First-principles data

Formula & Symmetry & Case & Theory & Remark & Theoretical band-gap energy [eV] & lab value \\
\hline
In3Al2As3P2 & Cm & - & GGA-PBEsol & - & 0.79 & - \\
MnRh & Pm-3m & - & PBEsol+SOC & - & 0.00 & - \\
PbSnS2 & Cm & - & PBE0 & - & 1.30 & PbSnS2 (Pnma): optical gap 1.05 eV \\
TaRh2Ru & P4/mmm & on the lattice of TaRh2Ni & HSE & - & 0.00 & - \\
potassium copper carbide KCuC2 & C2/m & - & HSE & - & 2.86 & - \\
Mg2Zn3S5 & I4/mmm & - & GGA-PBEsol & - & 0.16 & - \\
GaAl3InBAs6 & Cm & - & GW (G₀W₀@HSE06) & - & 1.23 & - \\
Ti-Ag-Al compound TiAgAl2 & Fm-3m & - & HSE & - & 0.00 & - \\
Cd4BeTe5 & R3m & -1% uniaxial strain along [0001] & HISS+SOC & - & 1.80 & - \\
indium aluminum nitride InAl6N7 & R3m & - & HLE17 & - & 1.72 & - \\
Mg4SiGeO8 & P3m1 & - & GGA-PBEsol & - & 3.91 & - \\
BAl2N3 & Cc & (100) in-plane biaxial strain of +1% & PBE0-1/3 & - & 5.58 & - \\
SrCaSc2P2O2 & Pm & - & WC & - & 1.49 & - \\
AgCuAl2S4 & I-42m & - & B1WC & - & 2.47 & - \\
ε-indium monoselenide & - & - & PBEsol+D3 & - & 0.30 & band gap 1.31 eV (4 K, near-band-edge photoluminescence peak) \\
W2O2IBr3 & P1 & - & rVV10 & doubtful: it relaxed to a cell whose proportions differ from the given one's by over 8% & 0.00 & - \\
In2SnTe2S3 & P1 & - & HSE & - & 1.56 & - \\
CaTi2Ir3 & P4/mmm & - & r²SCAN & - & 0.00 & - \\
YInO3 (yttrium indium oxide) & P63/mmc & using the LaInO3 cell parameters & HSE & - & 3.18 & unstrained YInO3 (P63cm): band gap 3.8 eV (powder, diffuse reflectance edge) \\
magnesium cadmium oxide MgCd2O3 & P-3m1 & biaxially strained by +1.5% in the (0001) plane, cell otherwise fixed & HSE & - & 1.93 & - \\
magnesium cadmium zinc oxide Mg2CdZnO4 & R3m & - & HSE & - & 3.07 & - \\
Sc-Mg-Ag compound Sc3MgAg2 & P4/mmm & - & r²SCAN & - & 0.00 & - \\
YTaN2O & Fmm2 & - & HSE & - & 2.46 & YTaN2O (alloy, Pnma): band gap 2.1 eV (diffuse reflectance) \\
Cd2Mg2S3Se & Pmm2 & - & WC & - & 1.63 & - \\